Simulation summary

Within PBEsol+SOC, a two-dimensional structure of SnSSe (+1.2% uniaxial strain along a shortest lattice vector) is found to have a calculated smallest direct gap of 1.353 eV.
Ta$_2$ScYO$_8$ in Cm, #8 (on the lattice of LaScTa2O8) was studied in HSE06 hybrid DFT, where its calculated smallest direct gap equals 5.428 eV.
Within HSE06@PBE, rock salt rubidium fluoride in Fm$\bar{3}$m, #225 is found to have a calculated smallest direct gap of 7.980 eV. When it is measured, the band gap is 10.3 eV.
Within PBE+D3(BJ), WMo$_3$S$_8$ in Imm2, #44 (+0.75% uniaxial strain along [001]) is found to have a calculated smallest direct gap of 1.512 eV.
Within non-SCC DFTB (tight binding), boron nitride (BN) in F$\bar{4}$3m, #216 (-2.4% uniaxial strain along [110]) is found to have a calculated smallest direct gap of 8.482 eV. Measurements on BN (hexagonal (layered), P63/mmc) find a smallest direct gap of 6.42 eV (film, 300 K, photocurrent excitation spectroscopy).
Al$_3$InP$_4$ in Amm2, #38 was studied in PBEsol0, where its calculated smallest direct gap equals 2.898 eV.
SnHfO$_4$ in P$\bar{4}$m2, #115 (on the lattice of HfTiO4) was studied in LAK, where its calculated smallest direct gap equals 3.364 eV.
Within HSE06@PBE, Al$_2$AsP in P2$_1$/m, #11 is found to have a calculated smallest direct gap of 0.962 eV.